DFT results

| Formula | Symmetry | Case | Theory | Remark | Result | observed |
|---|---|---|---|---|---|---|
| orthorhombic Be2CsBS4 | Ima2, no. 46 | (411) surface plane | r²SCAN+rVV10 | - | surface energy 0.40 J/m2 | - |
| tetragonal Pb2RbF5 | I4/mcm, no. 140 | - | HSE06 | - | computed least direct gap 5.26 eV | - |
| LiMo6S8 | P1 | (010) surface | r2SCAN | - | surface energy 0.45 J/m2 | - |
| Si: silicon with 3 B and 1 Ga added, and 3 Si removed, structure f6c3f0 | - | - | r2SCAN | - | energy from the start -0.60 eV | - |
| monoclinic Hf11CaRb2N16 | C2/m, no. 12 | - | r2SCAN | - | density 8.82 g/cm³; energy above competing phases 32 meV/atom; cohesive energy 6.72 eV/atom | - |
| hexagonal Zr2LiTe3 | P63/mmc, no. 194 | - | r²SCAN+rVV10 | - | net magnetic moment 0.05 μB/atom | - |
| orthorhombic sodium hexafluoroplumbate(IV) | Immm, no. 71 | - | HSE06 | - | computed band gap 4.32 eV | - |
| ThRuSb | F-43m | - | PBE | - | volume 25.1 Å³/atom | - |
| monoclinic Li2ZrO3 | C2/c | - | r²SCAN+rVV10 | - | formation energy -3.00 eV/atom | formation enthalpy -1762 kJ/mol (298 K, Kubaschewski's thermochemical tables) |
| GaInSb2 on In2PAs at +0.9% strain, cation first | - | - | PBEsol | - | size of the barrier's strain 4.42 % | - |
| BP (dopant: Be, doping density: 10^18.55/cm³, growth: 1100 °C at anion share 0.1) | - | - | VASP (PBEsol) | an upper limit | log10 of the compensating charge per cm³ 12 | - |
| hexagonal Rh7B3 | P63mc, no. 186 | - | r2SCAN | - | volume 11.6 Å³/atom | - |